Simulation summary

According to DFT-PBE, cubic RbPbI3 in Pm-3m has an arithmetic mean of the Voigt and Reuss shear moduli of 6.17 GPa, an E_VRH of 16.26 GPa, a C11 of 35.59 GPa, a C12 of 4.51 GPa and a C44 of 2.95 GPa.
According to revPBE, Mg3Cd4HgS8 in Pm has an orientationally averaged effective hole mass (harmonic average) of 0.501 m_0.
At the MACE-MPA-0 (machine-learned potential) level, trigonal AsGePZn in P3m1 shows an arithmetic mean of the Voigt and Reuss shear moduli of 28.02 GPa, an E_VRH of 73.48 GPa, a C11 of 107.3 GPa, a C12 of 55.07 GPa, a C13 of 30.57 GPa and a C33 of 137.7 GPa.
According to PET-OMAD-S (machine-learned potential), orthorhombic CoGe2Ni in Pmn2_1 (+2% equibiaxial strain in (001), other strain components zero) has an E_strained − E_unstrained of 11.40 meV per atom and an average in-plane stress (σ_xx + σ_yy)/2 (tensile > 0) of 6.775 GPa.
According to PET-OMat-S (machine-learned potential), PtNiSi4 in R-3m has a C44 of 19.22 GPa.
According to HSE03, monoclinic MnPS3 in C2/m ((001) biaxial strain, ε = +1%) has a theoretical bandgap energy of 2.48 eV. Measurements on unstrained MnPS3 (C2/m) find an optical gap of 2.94 eV (with localised transitions between d levels at lower energies, at 5 K).
According to DFT-PBE, rhombohedral MnNi6O8 in R-3m has an a of 5.923 Å, a lattice constant c of 14.34 Å, a ρ of 6.117 g/cm^3, an average nearest-neighbor distance of 2.008 Å, a shortest Ni–neighbor distance in the first coordination shell of 2.083 Å and a largest Ni–ligand distance in the first coordination shell of 2.095 Å.
According to DFT (LDA), SiO2 in C2 has a theoretical bandgap energy of 6.72 eV. Experiment gives SiO2 (quartz, P3121) a band gap of 9.0 eV (approximate).